La-Ag-Al compound La3Ag2Al7 (space group R-3m, No. 166) by PET-OMAD-S (machine-learned potential) → cell volume per atom 20.5 Å^3/atom
tetragonal zirconia by DFT (PBEsol) (remark: doubtful: two programs disagree under PBEsol) → cell volume per atom 11.1 Å^3/atom [experiment: volume 11.13 Å³/atom (diffraction)]
3R-indium monoselenide by r2SCAN+D3(BJ) → cell volume per atom 29.6 Å^3/atom
tetragonal chromium monoboride by DFT (PBEsol) → cell volume per atom 8.1 Å^3/atom [experiment: CrB (Cmcm): volume 8.55 Å³/atom (diffraction)]
Rb-K-Zn-Pb compound Rb3KZn2Pb2 (space group Pm, No. 6) by r2SCAN meta-GGA → cell volume per atom 39.5 Å^3/atom
Ga1 In2 Se2 Te1 (space group Cm, No. 8) by rVV10 → cell volume per atom 31.0 Å^3/atom
MgZrSb (magnesium zirconium antimonide) (space group I4/mmm, No. 139) by PET-OMat-S (machine-learned potential) → cell volume per atom 23.6 Å^3/atom
Ge1 Pb1 S4 Se1 Sn4 Te1 (space group Cm, No. 8) by r2SCAN meta-GGA → cell volume per atom 28.5 Å^3/atom
KSr2BiO5 (space group Immm) by DFT (PBEsol) → cell volume per atom 16.8 Å^3/atom
anatase hafnium oxide (space group I41/amd, No. 141) by r2SCAN meta-GGA → cell volume per atom 13.8 Å^3/atom [experiment: HfO2 (P21/c): volume 11.53 Å³/atom (diffraction)]
Ti-Pd-Ni-Sn compound TiPdNiSn (space group F-43m, No. 216) by r2SCAN meta-GGA → cell volume per atom 15.3 Å^3/atom
InCdBr3 (indium cadmium bromide) (space group Pnma, No. 62) by DFT (PBEsol) → cell volume per atom 29.0 Å^3/atom
MnCoAlB2 (manganese cobalt aluminum boride) (space group Amm2, No. 38) by DFT (PBEsol) → cell volume per atom 8.9 Å^3/atom
CoFe (space group R-3m) by MEAM (force field) → cell volume per atom 11.7 Å^3/atom [experiment: CoFe (Pm-3m): volume 11.66 Å³/atom (diffraction)]
ordered ZnSe0.6Te0.4 (space group R3m, No. 160) by Stillinger-Weber (force field) → cell volume per atom 25.1 Å^3/atom
Zr3Te2Se (space group R32) by DFT (PBEsol) → cell volume per atom 22.1 Å^3/atom
Ti2GaC (titanium gallium carbide) (space group R-3m, No. 166) by r2SCAN meta-GGA → cell volume per atom 13.6 Å^3/atom
Mn-In-Sn compound MnInSn (space group P4/mbm, No. 127) by MACE-MPA-0 (machine-learned potential) → cell volume per atom 20.5 Å^3/atom
calcium orthogermanate (space group Fddd, No. 70) by PBEsol0 → cell volume per atom 13.6 Å^3/atom [experiment: Ca2GeO4 (Pnma): volume 14.46 Å³/atom (295 K, diffraction)]
In2TeS (space group Ima2) by HISS → cell volume per atom 29.7 Å^3/atom
Sc3Ag3Te2Se4 (space group C2/m) by PET-MAD-S 1.6+D3(BJ) (machine-learned potential) → cell volume per atom 22.9 Å^3/atom
As3 In4 S4 Sb1 Sn4 (space group R3m, No. 160) by SevenNet-l3i5 (machine-learned potential) → cell volume per atom 29.2 Å^3/atom
La-Ru-Zn compound La4RuZn3 (space group Fmmm, No. 69) by DFT (PBEsol) → cell volume per atom 24.1 Å^3/atom
Mg2Ga2Te2Se3 (space group C2/m) by r2SCAN+D3(BJ) → cell volume per atom 25.3 Å^3/atom
Ru-Al compound Ru2Al3 (space group Fmmm, No. 69) by r2SCAN meta-GGA → cell volume per atom 13.5 Å^3/atom
magnesium orthosilicate (space group P-3m1, No. 164) by DFT (PBEsol) → cell volume per atom 10.5 Å^3/atom [experiment: Mg2SiO4 (Pnma): volume 10.36 Å³/atom (295 K, diffraction)]
Ge1 Li2 Pb1 S2 Se2 (space group P2, No. 3) by PET-OMat-S (machine-learned potential) → cell volume per atom 23.0 Å^3/atom
BeAg2SnSe4 (beryllium silver tin selenide) (space group I-4, No. 82) by DFT (PBEsol) → cell volume per atom 23.8 Å^3/atom
Ba-Au-Zn compound Ba4Au3Zn (space group Pmm2, No. 25) by DFT (PBEsol) → cell volume per atom 32.8 Å^3/atom
Fe-Co-Ga compound Fe2Co3Ga (space group C2/m, No. 12) by DFT (PBEsol) → cell volume per atom 11.1 Å^3/atom
Ni2CuAl4 (space group Cm) by SevenNet-0 (machine-learned potential) → cell volume per atom 13.5 Å^3/atom
Lu2S2Te (space group Immm) by r2SCAN meta-GGA → cell volume per atom 28.2 Å^3/atom